Ag₂Ga₂STe₃ (C2, #5), pressure: 1.5 GPa by DFT-r2SCAN (remark: without LO-TO splitting) → highest optical phonon frequency at Γ 327 1/cm
CsAg₂ScP₂O₈ (P-3m1, #164), fixed CsK₂ScP₂O₈ cell by SevenNet-l3i5 (machine-learned potential) (remark: without LO-TO splitting) → highest optical phonon frequency at Γ 1042 1/cm
chromium silicide Cr₃Si (Fm-3m, #225) by MACE-MPA-0 (machine-learned potential) (remark: without LO-TO splitting) → highest optical phonon frequency at Γ 301 1/cm
L10 NiFe (P4/mmm), +2.4% shear strain between [001] and [100] by DFT (LDA) (remark: without LO-TO splitting) → highest optical phonon frequency at Γ 313 1/cm
LiAlO2 (I-42d), on the lattice of LiGaO2 by DFT-r2SCAN (remark: without LO-TO splitting) → highest optical phonon frequency at Γ 742 1/cm
intermetallic La₂PtPb₃ (Imm2, #44) by DFT-r2SCAN (remark: without LO-TO splitting) → highest optical phonon frequency at Γ 133 1/cm
calcium tin copper arsenide Ca₃Sn₂Cu₂As₄ (P-3m1, #164) by DFT-r2SCAN (remark: without LO-TO splitting) → highest optical phonon frequency at Γ 237 1/cm
lead tin telluride Pb₄SnTe₅ (R-3m, #166), (0001) in-plane biaxial strain of -3% by DFT-PBEsol (remark: without LO-TO splitting) → highest optical phonon frequency at Γ 136 1/cm
ordered ScTe₀.₅S₀.₅ (R-3m, #166) by DFT-PBEsol (remark: without LO-TO splitting) → highest optical phonon frequency at Γ 352 1/cm
MgCd₂S₂Te (P3m1, #156), pressure: 1.5 GPa by DFT-PBEsol (remark: without LO-TO splitting) → highest optical phonon frequency at Γ 305 1/cm
intermetallic ZnSc₂Hf (P4/mmm, #123) by DFT-HSE06 (remark: without LO-TO splitting) → highest optical phonon frequency at Γ 193 1/cm
10H-ZnS by DFT-r2SCAN (remark: without LO-TO splitting) → highest optical phonon frequency at Γ 342 1/cm; vs experiment: ZnS (F-43m): highest zone-centre phonon 276.9 cm⁻¹ (inelastic neutron scattering at room temperature)
In3SbP2As2 (Amm2), on the lattice of In3GaP2As2 by DFT-r2SCAN (remark: without LO-TO splitting) → highest optical phonon frequency at Γ 340 1/cm
sodium platinum oxide Na₂PtO₂ (P-3m1, #164) by vdW-DF (remark: without LO-TO splitting) → highest optical phonon frequency at Γ 349 1/cm
B2 CsI, pressure: 0.5 GPa by DFT-PBEsol (remark: without LO-TO splitting) → highest optical phonon frequency at Γ 65 1/cm; vs experiment: CsI (Pm-3m) at ambient pressure: highest zone-centre phonon 63.71 cm⁻¹ (measured phonon dispersion)
intermetallic Pt₅Cd (P4/mmm, #123) by DFT-r2SCAN (remark: without LO-TO splitting) → highest optical phonon frequency at Γ 182 1/cm
cadmium tin sulfide Cd₄SnS₅ (I4/mmm, #139), pressure: 2 GPa by PET-OMAD-S (machine-learned potential) (remark: without LO-TO splitting) → highest optical phonon frequency at Γ 275 1/cm
tantalum tungsten sulfide TaW₂S₄ (C2/m, #12), fixed VW₂S₄ cell by DFT-r2SCAN (remark: without LO-TO splitting) → highest optical phonon frequency at Γ 401 1/cm
Si₂CN₄ (Aea2, #41), -2.4% [100] uniaxial strain by GFN1-xTB (tight binding) (remark: without LO-TO splitting) → highest optical phonon frequency at Γ 2267 1/cm
gallium niobium oxide GaNbO₄ (F-43m, #216), -0.75% [110] uniaxial strain by DFT-PBEsol (remark: without LO-TO splitting) → highest optical phonon frequency at Γ 1015 1/cm
intermetallic Zr₄NiPd (I422, #97) by DFT-PBEsol (remark: without LO-TO splitting) → highest optical phonon frequency at Γ 240 1/cm
Ni₅SiAs (P4/mmm, #123) by DFT-HSE06 (remark: without LO-TO splitting) → highest optical phonon frequency at Γ 326 1/cm
intermetallic Sr₂Au (Pnnm, #58), (010) in-plane biaxial strain of +2.4% by PET-MAD-S 1.6 (machine-learned potential) (remark: without LO-TO splitting) → highest optical phonon frequency at Γ 124 1/cm
SnMoTe4 (Cm) by r2SCAN+rVV10 (remark: without LO-TO splitting) → highest optical phonon frequency at Γ 222 1/cm
L12 TiIr₃, (111) in-plane biaxial strain of +2% by DFT-PBEsol (remark: without LO-TO splitting) → highest optical phonon frequency at Γ 219 1/cm
intermetallic CoAu₃ (P4/mmm, #123) by EAM (force field) (remark: not the ground state; without LO-TO splitting) → highest optical phonon frequency at Γ 204 1/cm
intermetallic IrRh (P-6m2, #187) by PET-OMAD-S (machine-learned potential) (remark: without LO-TO splitting) → highest optical phonon frequency at Γ 226 1/cm
ordered HgBr₁.₅I₀.₅ (Cm, #8) by SevenNet-l3i5+D3(BJ) (machine-learned potential) (remark: without LO-TO splitting) → highest optical phonon frequency at Γ 217 1/cm
Ga₃AlBP₅ (R3m, #160), -2.25% [11-20] uniaxial strain by DFT-PBEsol (remark: without LO-TO splitting) → highest optical phonon frequency at Γ 704 1/cm
Ga₃AlP₂As₂ (Amm2, #38) by DFT-PBEsol (remark: without LO-TO splitting) → highest optical phonon frequency at Γ 426 1/cm
La2SeF2Cl2 (R-3m) by r2SCAN+D3(BJ) (remark: without LO-TO splitting) → highest optical phonon frequency at Γ 323 1/cm
ruthenium selenide RuSe₂ (C2/m, #12), sheared by +1.2% between the [001] and [010] axes by rVV10 (remark: without LO-TO splitting) → highest optical phonon frequency at Γ 298 1/cm